With r2SCAN, we obtain for monoclinic YGeF7 (P2_1) a highest phonon frequency of 701 cm-1, a highest longitudinal phonon frequency at gamma of 696 cm-1, a mean phonon frequency of 310 cm-1, a Debye temperature of the mean phonon frequency of 594 K, a widest phonon gap of 29 cm-1 and a zero point energy of 57.6 meV/atom.
Calculations on La3VO5(OH)3 (P21/m) with r2SCAN+U yield a highest phonon frequency of 3768 cm-1, a highest longitudinal phonon frequency at gamma of 3768 cm-1, a mean phonon frequency of 568 cm-1, a Debye temperature of the mean phonon frequency of 1089 K, a widest phonon gap of 2825 cm-1 and a zero point energy of 105.6 meV/atom.
Calculations on orthorhombic C6H4KN3O3S (P2_12_12_1) with r2SCAN+rVV10 yield a highest phonon frequency of 3182 cm-1, a mean phonon frequency of 890 cm-1, a Debye temperature of the mean phonon frequency of 1708 K, a widest phonon gap of 909 cm-1, a zero point energy of 165.5 meV/atom and an isochoric specific heat at 298 K of 0.893 J/(g K).
Calculations on monoclinic Cu2Te2Se5 (C2/m) with r2SCAN+rVV10 (remark: has imaginary modes; may be too low, without LO-TO splitting) yield a highest phonon frequency of 226 cm-1.
With r2SCAN+rVV10, we obtain for monoclinic Ag2HgSiTe2Se2 (C2) a highest phonon frequency of 424 cm-1, a highest longitudinal phonon frequency at gamma of 424 cm-1, a mean phonon frequency of 130 cm-1, a Debye temperature of the mean phonon frequency of 250 K, a widest phonon gap of 135 cm-1 and a zero point energy of 24.3 meV/atom.
With r2SCAN, we obtain for Ba(N3)Cl (P21/m) a highest phonon frequency of 2208 cm-1, a highest longitudinal phonon frequency at gamma of 2208 cm-1, a mean phonon frequency of 427 cm-1, a Debye temperature of the mean phonon frequency of 820 K, a widest phonon gap of 743 cm-1 and a zero point energy of 79.5 meV/atom.
With r2SCAN, we obtain for orthorhombic CaPtSb (Pnma) a highest phonon frequency of 224 cm-1, a mean phonon frequency of 129 cm-1, a Debye temperature of the mean phonon frequency of 247 K, a widest phonon gap of 0 cm-1, a zero point energy of 24.0 meV/atom and an isochoric specific heat at 298 K of 0.202 J/(g K).
With r2SCAN+rVV10, we obtain for orthorhombic MnSn3Te4 (Cmmm) (remark: may be too low, without LO-TO splitting) a highest phonon frequency of 153 cm-1.
With r2SCAN, we obtain for monoclinic NaTm(SO4)2 (P2_1/m) a highest phonon frequency of 1315 cm-1, a highest longitudinal phonon frequency at gamma of 1315 cm-1, a mean phonon frequency of 486 cm-1, a Debye temperature of the mean phonon frequency of 932 K, a widest phonon gap of 301 cm-1 and a zero point energy of 90.3 meV/atom.
Calculations on rhombohedral Y3IrO6 (R-3) with r2SCAN yield a highest phonon frequency of 652 cm-1, a highest longitudinal phonon frequency at gamma of 647 cm-1, a mean phonon frequency of 330 cm-1, a Debye temperature of the mean phonon frequency of 633 K, a widest phonon gap of 18 cm-1 and a zero point energy of 61.4 meV/atom.
With r2SCAN+U, we obtain for ZnMnTi2O6 (R3) a highest phonon frequency of 742 cm-1, a highest longitudinal phonon frequency at gamma of 734 cm-1, a mean phonon frequency of 360 cm-1, a Debye temperature of the mean phonon frequency of 690 K, a widest phonon gap of 0 cm-1 and a zero point energy of 66.9 meV/atom.
With r2SCAN, we obtain for tetragonal Sr2ZnN2 (I4/mmm) a highest phonon frequency of 770 cm-1, a highest longitudinal phonon frequency at gamma of 770 cm-1, a mean phonon frequency of 247 cm-1, a Debye temperature of the mean phonon frequency of 474 K, a widest phonon gap of 246 cm-1 and a zero point energy of 46.0 meV/atom.
With r2SCAN+rVV10, we obtain for Cs2LiScCl6 (R-3m) a highest phonon frequency of 366 cm-1, a highest longitudinal phonon frequency at gamma of 366 cm-1, a mean phonon frequency of 150 cm-1, a Debye temperature of the mean phonon frequency of 287 K, a widest phonon gap of 10 cm-1 and a zero point energy of 27.9 meV/atom.
Calculations on Ba2Fe(BO3)2 (P-1) with r2SCAN+U yield a highest phonon frequency of 1334 cm-1, a highest longitudinal phonon frequency at gamma of 1333 cm-1, a mean phonon frequency of 440 cm-1, a Debye temperature of the mean phonon frequency of 845 K, a widest phonon gap of 231 cm-1 and a zero point energy of 81.9 meV/atom.
Calculations on tetragonal SrPd2P2 (I4/mmm) with r2SCAN yield a highest phonon frequency of 386 cm-1, a mean phonon frequency of 163 cm-1, a Debye temperature of the mean phonon frequency of 312 K, a widest phonon gap of 65 cm-1, a zero point energy of 30.3 meV/atom and an isochoric specific heat at 298 K of 0.323 J/(g K). In experiments on it, the Debye temperature is 302 K (single crystal, calorimetric, relaxation calorimetry).
With r2SCAN+rVV10, we obtain for orthorhombic In3AsSe3 (Pmn2_1) a highest phonon frequency of 251 cm-1, a highest longitudinal phonon frequency at gamma of 251 cm-1, a mean phonon frequency of 136 cm-1, a Debye temperature of the mean phonon frequency of 261 K, a widest phonon gap of 0 cm-1 and a zero point energy of 25.3 meV/atom.
Calculations on orthorhombic Cu2Cr3HfS8 (Pmna) with r2SCAN yield a highest phonon frequency of 394 cm-1, a mean phonon frequency of 231 cm-1, a Debye temperature of the mean phonon frequency of 442 K, a widest phonon gap of 7 cm-1, a zero point energy of 42.9 meV/atom and an isochoric specific heat at 298 K of 0.433 J/(g K).
With r2SCAN, we obtain for rhombohedral ordered ZnSe0.5S0.5 (R3m) a highest phonon frequency of 333 cm-1, a highest longitudinal phonon frequency at gamma of 333 cm-1, a mean phonon frequency of 182 cm-1, a Debye temperature of the mean phonon frequency of 350 K, a widest phonon gap of 17 cm-1 and a zero point energy of 33.9 meV/atom.
Calculations on tetragonal W5Si3 (I4/mcm) with r2SCAN yield a highest phonon frequency of 473 cm-1, a mean phonon frequency of 221 cm-1, a Debye temperature of the mean phonon frequency of 424 K, a widest phonon gap of 9 cm-1, a zero point energy of 41.1 meV/atom and an isochoric specific heat at 298 K of 0.177 J/(g K).
With r2SCAN+U, we obtain for BaMnGaF7 (C2/c) a highest phonon frequency of 563 cm-1, a highest longitudinal phonon frequency at gamma of 563 cm-1, a mean phonon frequency of 255 cm-1, a Debye temperature of the mean phonon frequency of 490 K, a widest phonon gap of 30 cm-1 and a zero point energy of 47.5 meV/atom.
With r2SCAN, we obtain for Sc4N2Se3 (C2/m) a highest phonon frequency of 776 cm-1, a highest longitudinal phonon frequency at gamma of 776 cm-1, a mean phonon frequency of 262 cm-1, a Debye temperature of the mean phonon frequency of 502 K, a widest phonon gap of 76 cm-1 and a zero point energy of 48.7 meV/atom.
With r2SCAN+U, we obtain for monoclinic BaCaFe4O7 (Cc) a highest phonon frequency of 680 cm-1, a highest longitudinal phonon frequency at gamma of 678 cm-1, a mean phonon frequency of 305 cm-1, a Debye temperature of the mean phonon frequency of 586 K, a widest phonon gap of 10 cm-1 and a zero point energy of 56.8 meV/atom.
With r2SCAN, we obtain for BiAsO4 (I41/a) a highest phonon frequency of 861 cm-1, a highest longitudinal phonon frequency at gamma of 861 cm-1, a mean phonon frequency of 359 cm-1, a Debye temperature of the mean phonon frequency of 688 K, a widest phonon gap of 211 cm-1 and a zero point energy of 66.7 meV/atom.
With r2SCAN+rVV10, we obtain for C7H7KO6S (P-1) a highest phonon frequency of 3642 cm-1, a highest longitudinal phonon frequency at gamma of 3641 cm-1, a mean phonon frequency of 975 cm-1, a Debye temperature of the mean phonon frequency of 1871 K, a widest phonon gap of 1213 cm-1 and a zero point energy of 181.4 meV/atom.
With r2SCAN+U, we obtain for monoclinic VS3O9 (Cc) a highest phonon frequency of 1383 cm-1, a highest longitudinal phonon frequency at gamma of 1378 cm-1, a mean phonon frequency of 491 cm-1, a Debye temperature of the mean phonon frequency of 942 K, a widest phonon gap of 235 cm-1 and a zero point energy of 91.3 meV/atom.
With r2SCAN, we obtain for γ-Mg2SiO4 a highest phonon frequency of 976 cm-1, a highest longitudinal phonon frequency at gamma of 976 cm-1, a mean phonon frequency of 481 cm-1, a Debye temperature of the mean phonon frequency of 922 K, a widest phonon gap of 163 cm-1 and a zero point energy of 89.4 meV/atom. Measurements on it find a Debye temperature of 1019 K (spinel, calorimetric, from heat capacity at 350-700 K).
With r2SCAN, we obtain for monoclinic MgInF5 (C2/c) a highest phonon frequency of 680 cm-1, a highest longitudinal phonon frequency at gamma of 680 cm-1, a mean phonon frequency of 286 cm-1, a Debye temperature of the mean phonon frequency of 549 K, a widest phonon gap of 0 cm-1 and a zero point energy of 53.2 meV/atom.
With r2SCAN, we obtain for Zr2Ni2Sn (P42/mnm) a highest phonon frequency of 252 cm-1, a mean phonon frequency of 154 cm-1, a Debye temperature of the mean phonon frequency of 296 K, a widest phonon gap of 23 cm-1, a zero point energy of 28.7 meV/atom and an isochoric specific heat at 298 K of 0.284 J/(g K).
With r2SCAN, we obtain for rhombohedral Ba6SnNb4O18 (R-3m) a highest phonon frequency of 853 cm-1, a highest longitudinal phonon frequency at gamma of 853 cm-1, a mean phonon frequency of 309 cm-1, a Debye temperature of the mean phonon frequency of 592 K, a widest phonon gap of 42 cm-1 and a zero point energy of 57.4 meV/atom.
Calculations on hexagonal La3ZnAlS7 (P6_3) with r2SCAN yield a highest phonon frequency of 487 cm-1, a highest longitudinal phonon frequency at gamma of 487 cm-1, a mean phonon frequency of 202 cm-1, a Debye temperature of the mean phonon frequency of 388 K, a widest phonon gap of 63 cm-1 and a zero point energy of 37.6 meV/atom.
Calculations on CuSnF6 (C2/c) with r2SCAN yield a highest phonon frequency of 645 cm-1, a mean phonon frequency of 283 cm-1, a Debye temperature of the mean phonon frequency of 542 K, a widest phonon gap of 0 cm-1, a zero point energy of 52.6 meV/atom and an isochoric specific heat at 298 K of 0.562 J/(g K).
Calculations on orthorhombic Tb3NS3 (Pnma) with r2SCAN yield a highest phonon frequency of 623 cm-1, a highest longitudinal phonon frequency at gamma of 623 cm-1, a mean phonon frequency of 217 cm-1, a Debye temperature of the mean phonon frequency of 417 K, a widest phonon gap of 109 cm-1 and a zero point energy of 40.4 meV/atom.